r2SCAN predicts that CuAlSi2As4 (I-4) has an atomic volume of 21.0 A^3/atom.
r2SCAN gives MnCo4In11 (P2/m) an atomic volume of 20.1 A^3/atom.
r2SCAN predicts that KSr2Ta3O9 (P63/mmc) has an atomic volume of 13.4 A^3/atom.
revTPSS predicts that W2CuGa4Al (P-4m2) has an atomic volume of 14.3 A^3/atom.
r2SCAN+rVV10 gives NbKS₂ (P6₃/mmc, #194) an atomic volume of 19.8 A^3/atom. In the lab, it shows a volume of 19.65 Å³/atom (diffraction).
r2SCAN predicts that Re₂BaC₂ (I4/mmm, #139) has an atomic volume of 17.9 A^3/atom.
r2SCAN+rVV10 predicts that Sb2SeS2 (Pnma) has an atomic volume of 26.3 A^3/atom.
r2SCAN gives Bi₄AlGaCs₄ (P2₁/m, #11) an atomic volume of 46.2 A^3/atom.
r2SCAN gives LiGa2SnSb (P-4m2) an atomic volume of 24.5 A^3/atom.
HSE06 gives Al₂WC₂ (P6₃/mmc, #194) (without spin polarization) an atomic volume of 11.1 A^3/atom.
r2SCAN+rVV10 gives Ca₅Na₂Si₄S₈ (P-3m1, #164) an atomic volume of 22.5 A^3/atom.
r2SCAN gives Y8Pt8O27 (Pmm2) an atomic volume of 12.2 A^3/atom.
HSE06+D3 gives Sn₂CaN₂ (R-3m, #166) an atomic volume of 17.0 A^3/atom.
HSE06 predicts that UBiBaKO₇ (P2₁/m, #11) has an atomic volume of 16.4 A^3/atom.
HSE06 predicts that NbHfBa₂O₅N (P4mm, #99) has an atomic volume of 14.3 A^3/atom.
r2SCAN+rVV10 predicts that RuSiSe (Pmn2₁, #31) has an atomic volume of 16.4 A^3/atom.
r2SCAN gives AlSc₂N (P6₃/mmc, #194) an atomic volume of 16.1 A^3/atom.
r2SCAN+rVV10 gives holmium orthovanadate (I4₁/amd, #141) an atomic volume of 13.0 A^3/atom. Experimentally, it has a volume of 12.98 Å³/atom (diffraction).
r2SCAN predicts that In₂Cu₂Pd₅ (Cmmm, #65) has an atomic volume of 15.2 A^3/atom.
r2SCAN gives Hf5MoN6 (C2/m) an atomic volume of 11.4 A^3/atom.
r2SCAN predicts that Y4SiS3 (I4/mmm) has an atomic volume of 22.2 A^3/atom.
r2SCAN+D4 gives Zr₄N₃Cl₂ (P-3m1, #164) an atomic volume of 15.1 A^3/atom.
r2SCAN+rVV10 predicts that Zn4Ge3Se10 (I-42d) has an atomic volume of 24.3 A^3/atom.
r2SCAN+rVV10 gives SnCaNaCl₅ (Cm, #8) an atomic volume of 28.4 A^3/atom.
r2SCAN predicts that BeSi₂ (Cmcm, #63) has an atomic volume of 16.4 A^3/atom.
HSE06 predicts that HgGaAlSiAs4 (P222) has an atomic volume of 23.5 A^3/atom.
HSE06+D3 gives sulfur dioxide (Imm2, #44) an atomic volume of 19.2 A^3/atom. Experimentally, SO2 (Aea2) has a volume of 18.45 Å³/atom (143 K, diffraction).
r2SCAN predicts that tantalum phosphide (P-6m2, #187) has an atomic volume of 15.8 A^3/atom.
r2SCAN gives TiZr₃Zn₄N₈ (P3m1, #156) an atomic volume of 11.9 A^3/atom.
r2SCAN gives M-Ta₃LiO₈ an atomic volume of 11.5 A^3/atom. As measured, it has a volume of 11.41 Å³/atom (diffraction).
r2SCAN gives MnAg2 (Immm) an atomic volume of 16.7 A^3/atom.
r2SCAN gives Nb₅Sc₄C₄N₅ (P-3m1, #164) an atomic volume of 11.2 A^3/atom.